DFT results

[r2SCAN] BaAuGe (P63/mmc): volume = 28.2 Å3/atom
[r2SCAN+rVV10] CuH (P63mc): volume = 7.8 Å3/atom [measured: volume 8.36 Å³/atom (diffraction)]
[r2SCAN] RbBF4 (Pnma): volume = 15.1 Å3/atom [measured: volume 15.61 Å³/atom (diffraction)]
[r2SCAN+rVV10] Tl8Si3Te3Se7 (P1): volume = 31.3 Å3/atom